First-principles data

When TaW2B4 (Immm) is calculated with r2SCAN meta-GGA, the B0 is 345 GPa. When Tl9HoTe6(110) surface (No. 87) is calculated with r²SCAN+rVV10, the surface energy γ is 0.32 J/m2. When CsNd2Ag3Te5 (No. 63) is calculated with r²SCAN+rVV10, the shear modulus μ is 19 GPa and the modulus of elasticity in tension is 49 GPa. When Hg3SbO4(BO3) (No. 33) is calculated with r2SCAN meta-GGA, the volume is 14.8 Å3/atom. We ran r2SCAN meta-GGA on O at an interstitial site in Zr3Co2Ge3 (No. 63) and found that its binding energy of an extra oxygen atom to the host lattice is 4.61 eV, its excess volume of the cell with one added O atom over the pristine cell is 5.2 Å3 and its Δμ_tot of the cell upon incorporation of a single O atom is 0.91 μB. When Zn at an interstitial site in rock-salt BaO (No. 225) is calculated with a hydrogen-like model (on r²SCAN's band mass) (remark: a hydrogen-like estimate), the donor level below the CBM is 0.00 eV and the ionization energy of the deepest defect level, measured from the nearer band edge is 0.01 eV. We ran r2SCAN meta-GGA on the (111) surface of CaSc2Se4 (P2/m) and found that its E_vac − E_VBM is 5.48 eV. When SrGa2Te4 (No. 66) is calculated with HSE06 hybrid DFT, the calculated energy band gap is 1.18 eV. Experimentally, SrGa2Te4 (I4/mcm) has a band gap of 0.93 eV (powder, 295 K, diffuse reflectance). When Tb3NiSi2(201) surface (No. 62) is calculated with r2SCAN meta-GGA, the surface energy γ is 1.27 J/m2. When zircon ThGeO4 is calculated with HSE06 hybrid DFT, the high-frequency dielectric constant is 3.54, the lowest zone-centre optical mode frequency is 111 cm-1 and the highest zone-centre phonon wavenumber with the longitudinal-optical (LO) correction is 843 cm-1. When Ti4Zn3Ga (No. 47) is calculated with DFT (PBEsol), the B0 is 125 GPa. We ran r2SCAN meta-GGA on YNi4Si(201) surface (No. 65) (non-spin-polarized) and found that its work function φ is 4.21 eV.